DFT results

| compound | space group | system | functional | mean atomic volume [A^3/atom] | measured |
|---|---|---|---|---|---|
| SrS3 | Aea2 | - | DFT-r2SCAN | 25.2 | - |
| SrCaAg₃In | No. 8 | - | DFT-r2SCAN | 25.3 | - |
| Cd₄LaY | No. 216 | - | DFT-HSE06 | 25.4 | - |
| BiTe₂ | No. 12 | - | PET-OMAD-S+D3(BJ) (machine-learned potential) | 30.4 | - |
| LiIrSe₂ | No. 166 | under biaxial strain of +3% in the (112̄0) plane | DFT-r2SCAN | 19.4 | - |
| zinc-blende BeS | F-43m | -1% biaxial strain in the (110) plane | OFR2 | 14.1 | - |
| CaMgSeS | No. 38 | ε_[010] = -3.6%, uniaxial | DFT-HSE06 | 23.5 | - |
| SrCaIr₄Ge₄ | No. 65 | - | MS-PBEl | 18.4 | - |
| Na₂SrSbF | No. 123 | - | MS2 | 23.3 | - |
| NbAu | No. 51 | - | DFT-HSE06 | 17.2 | - |
| pseudobrookite-type MgTi₂O₅ | - | - | SevenNet-l3i5 (machine-learned potential) | 11.7 | volume = 11.37 Å³/atom (diffraction) |
| Ca3GeN3 | R-3 | - | optB88-vdW | 16.4 | - |
| Mg₂Cd₂TeS₃ | No. 8 | - | DFT-HSE06 | 26.3 | - |
| LaYSiSe | R3m | - | DFT-r2SCAN | 27.4 | - |
| LuSb₂O₄Cl | No. 123 | under biaxial strain of +2.4% in the (100) plane | MACE-MPA-0 (machine-learned potential) | 15.7 | - |
| HfNb₂VC₄ | No. 123 | - | DFT-r2SCAN | 11.0 | - |